Computed values

L12 Ni3Ge in Pm-3m
functional: SCAN+rVV10
remark: doubtful: it includes the strain energy of another functional's geometry
heat of formation: -0.3 eV/atom
experimental value: formation enthalpy = -117 kJ/mol

AgAlSe2 in Pmn21
functional: PBEsol
heat of formation: -0.5 eV/atom

Fe2CoAl2Ga2 in Fmmm, 1 + 1 superlattice
functional: PET-OMat-S (machine-learned potential)
heat of formation: -0.3 eV/atom

Ga2BiSb in P-4m2, 2 + 2 superlattice
functional: PET-OMAD-S (machine-learned potential)
cell volume per atom: 30 Å³/atom

TiNiGeSi in Pm
functional: PBEsol
cell volume per atom: 14 Å³/atom

Na2Sr2ZnHgBi2 in P-4m2, 3 + 3 superlattice
functional: HSE06
heat of formation: -0.6 eV/atom

CuAlTe2 in I-42d
functional: HSE06
cell volume per atom: 28 Å³/atom

Ba2CaMgCd2Sb2As2 in Cm
functional: MACE-MPA-0 (machine-learned potential)
heat of formation: -0.8 eV/atom

B19 WIr in Pmma
functional: AM05
cell volume per atom: 15 Å³/atom
experimental value: volume = 14.78 Å³/atom (diffraction)

delafossite CuCoO2
functional: r2SCAN
cell volume per atom: 10 Å³/atom
experimental value: volume = 10.05 Å³/atom (diffraction)

In2AlGaN3As in P3m1, 2 + 2 superlattice
functional: PBEsol
density of states N(E) averaged over approximately EF ± 0.4 eV: 0.085 states/eV per atom

Ca4Cu3Ag3Ga2 in R-3m, 1 + 1 superlattice
functional: PBEsol
heat of formation: -0.3 eV/atom

Ni2Al3 in I4/mmm
functional: BEEF-vdW
density of states N(E) averaged over approximately EF ± 0.4 eV: 0.292 states/eV per atom

Pt10SnPb in Pmma, 2 + 2 superlattice
functional: PBEsol
density of states N(E) averaged over approximately EF ± 0.4 eV: 0.846 states/eV per atom

GaSe, sheet, two layers, parallel, Se over Se
functional: r2SCAN+D4
ionization energy: 5.8 eV

MgIrZn in Amm2
functional: PET-OMat-S (machine-learned potential)
incompressibility: 126 GPa

Ba4AgAuO4F2 in C2/m
functional: rev-vdW-DF2
remark: doubtful: it includes the strain energy of another functional's geometry
heat of formation: -2.5 eV/atom

YPt2B2C in I4/mmm
functional: r2SCAN
a: 3.777 Å
c-axis lattice parameter: 10.81 Å
crystal density: 11.05 g/cm³
mean nearest-neighbour distance: 1.933 Å
mean interatomic distance between platinum and its 4 nearest neighbouring atoms: 2.253 Å
experimental value: a = 3.79, c = 10.71 Å

Ba2MgCu3Sb4 in P-4m2
functional: PET-OMAD-S (machine-learned potential)
heat of formation: -0.5 eV/atom

SnGeSe4 in P2221, 4 + 4 superlattice
functional: DD-PBE0
calculated bandgap energy: 2.3 eV

TaNbAsP in Pm, 2 + 2 superlattice
functional: PET-MAD-S 1.6 (machine-learned potential)
cell volume per atom: 17 Å³/atom

LaYAg2 in Fm-3m
functional: r2SCAN
heat of formation: -0.3 eV/atom

TaRu in P4/nmm
functional: vdW-DF3-opt2
density of states N(E) averaged over approximately EF ± 0.4 eV: 0.884 states/eV per atom

Sc2Ti2GaGe in P4mm, 1 + 1 superlattice
functional: PBEsol
total magnetic moment per atom: 0.1 μB per atom